{"compound": "PtPdSi2", "space_group": "Pmc2_1", "system": "(001) biaxial strain, ε = +2%", "method": "PET-OMat-S (machine-learned potential)", "energy difference ΔE with respect to the unstrained lattice [meV per atom]": 7.632, "average in-plane normal stress (+ tensile, − compressive) [GPa]": 3.780}
{"compound": "Pd6Si2Ge", "space_group": "P-62c", "method": "PW91", "N(E) within ~0.4 eV of EF [states/eV per atom]": 0.209}
{"compound": "Hf3TaNb2C6", "space_group": "P-3m1", "system": "-2.4% biaxial strain in the (11-20) plane", "method": "PET-MAD-S 1.6 (machine-learned potential)", "volume [Å³ per atom]": 11}
{"compound": "ordered MgGe0.5Si0.5O3", "space_group": "Cc", "method": "RPBE", "electron effective mass [m0]": 0.46}
{"compound": "ordered MgMnSe0.5Te1.5", "space_group": "P3m1", "method": "SevenNet-l3i5 (machine-learned potential)", "remark": "not the ground state", "ΔHf [eV/atom]": -0.5}
{"compound": "CsCl-type CsI", "space_group": "Pm-3m", "system": "pressure: 1.5 GPa", "method": "HSE06@PBE", "calculated bandgap energy [eV]": 5.0, "measured": "CsI (Pm-3m) at ambient pressure: band gap = 6.4 eV"}
{"compound": "HfTa2Nb2C5", "space_group": "Cm", "method": "DFT (PBEsol)", "ΔHf [eV/atom]": -0.7}
{"compound": "delafossite AgTaN2", "space_group": "R-3m", "method": "DFT (PBEsol)", "hole effective mass (harmonic mean over directions) [m0]": 0.323}
{"compound": "ZrSiC2", "space_group": "P6_3mc", "method": "DFT (PBEsol)", "remark": "without LO-TO splitting", "highest Γ-point phonon frequency [1/cm]": 797}
{"compound": "Hg2PF", "space_group": "R3m", "method": "DFT (PBE)", "volume [Å³ per atom]": 25}
{"compound": "Si2GeO6", "space_group": "C222", "method": "LAK", "remark": "doubtful: it includes the strain energy of another functional's geometry", "ΔHf [eV/atom]": -2.6}
{"compound": "Pb3MgSnS5", "space_group": "I4mm", "system": "+2% biaxial strain in the (100) plane", "method": "DFT (PBEsol)", "remark": "doubtful: the gap is so narrow that the bands may be inverted", "electron effective mass [m0]": 0.25}
{"compound": "NiAgIn4", "space_group": "I422", "system": "(001) biaxial strain, ε = -0.5%", "method": "DFT (PBE)", "strain perpendicular to the (001) plane [%]": 0.631}
{"compound": "RuIr2Co", "space_group": "C2/m", "method": "MACE-MPA-0 (machine-learned potential)", "remark": "without LO-TO splitting", "highest Γ-point phonon frequency [1/cm]": 199}
{"compound": "ordered Sr0.5Ca0.5TiO3", "space_group": "I-42m", "method": "DFT (PBE)", "remark": "doubtful", "electron effective mass [m0]": 0.83}
{"compound": "chalcopyrite ZnSiAs2", "space_group": "I-42d", "method": "DFT (PBEsol)", "modulus of rigidity (Hill average) [GPa]": 44.28, "isotropic Young's modulus in the Voigt–Reuss–Hill (VRH) scheme [GPa]": 111.1, "elastic tensor component C11 [GPa]": 116.7, "elastic tensor component C12 [GPa]": 53.28, "elastic tensor component C13 [GPa]": 55.98}
{"compound": "GeS", "system": "sheet", "method": "HSEsol", "calculated direct band gap [eV]": 1.907}
{"compound": "MgBi2O5", "space_group": "Cmcm", "method": "PW91", "N(E) within ~0.4 eV of EF [states/eV per atom]": 0.306}
{"compound": "ordered In0.75Ga0.25P", "space_group": "Amm2", "system": "[100], [010] shear strain component = +3.38%", "method": "HSE06@PBE", "calculated bandgap energy [eV]": 1.3, "measured": "In0.75Ga0.25P (P63mc): band gap = 1.6 eV (nanostructure, 10 K, photoluminescence assigned to band-to-band emission)"}
{"compound": "Cs3Ca2Cl7", "space_group": "I4/mmm", "method": "DFT (PBEsol)", "calculated bandgap energy [eV]": 5.2}
{"compound": "Hf3TiNb2N6", "space_group": "P-3m1", "method": "DFT (PBEsol)", "N(E) within ~0.4 eV of EF [states/eV per atom]": 0.367}
{"compound": "LuYZrTa", "space_group": "Pmm2", "system": "pressure: 8 GPa", "method": "DFT (r2SCAN)", "volume [Å³ per atom]": 23}
{"compound": "B2 NiAl", "space_group": "Pm-3m", "system": "-0.8% uniaxial strain along [001]", "method": "PET-OMat-S (machine-learned potential)", "volume [Å³ per atom]": 12, "measured": "unstrained NiAl (Pm-3m): volume = 11.96 Å³/atom (diffraction)"}
{"compound": "rutile-type CoF2", "method": "DFT (PBEsol)", "calculated direct band gap [eV]": 0.306}
{"compound": "WGe2", "space_group": "I4/mmm", "system": "pressure: 4.5 GPa", "method": "DFT (PBEsol)", "N(E) within ~0.2 eV of EF [states/eV per atom]": 0.270, "⟨vF⟩ [10⁵ m/s]": 4.693}
{"compound": "39R-SiC", "space_group": "R3m", "system": "uniaxially strained by +2.25% along [0001]", "method": "GFN1-xTB (tight binding)", "electron effective mass [m0]": 0.64, "measured": "unstrained SiC (alpha, wurtzite, P63mc): electron mass = 0.6 m_e (300 K)"}
{"compound": "ScTiN2", "space_group": "P4/mmm", "system": "P4/mmm chemical order, 22% hetero-pairs", "method": "PET-OMat-S (machine-learned potential)", "ΔHf [eV/atom]": -1.9}
{"compound": "ordered PtSi0.25Ge0.75", "space_group": "Pm", "system": "(100) biaxial strain, ε = -0.5%", "method": "DFT (PBE)", "N(E) within ~0.2 eV of EF [states/eV per atom]": 0.236}
{"compound": "MgSc2O4", "space_group": "I4/mmm", "method": "DFT (LDA)", "remark": "doubtful: it includes the strain energy of another functional's geometry", "ΔHf [eV/atom]": -3.2}
{"compound": "Ga3AlN4", "space_group": "P-43m", "system": "+1% uniaxial strain along [111], other dimensions held", "method": "r²SCAN+D3(BJ)", "calculated bandgap energy [eV]": 2.6, "measured": "Al0.25Ga0.75N (alloy): optical gap = 4.2 eV (film, nanostructure, 10 K, approximate absorption edge, waveguide layer in GaN quantum dot heterostructure, photoluminescence excitation)"}
{"compound": "beta-pyrochlore CsOs2O6", "system": "uniaxially strained by +3% along [001]", "method": "DFT (PBE)", "density [g/cc]": 7.352, "mean NN distance [angstrom]": 2.073, "minimum distance from Cs to its nearest neighbors [angstrom]": 3.179, "maximum distance from Cs to its first-shell neighbors [angstrom]": 3.305, "mean lateral strain ε_lat [%]": -0.791}
{"compound": "α-Ga2O3", "space_group": "R-3c", "method": "DFT (PBE)", "remark": "doubtful: it includes the strain energy of another functional's geometry", "ΔHf [eV/atom]": -1.8, "measured": "Ga2O3 (monoclinic, C2/m): formation enthalpy = -1089.1 kJ/mol (298 K)"}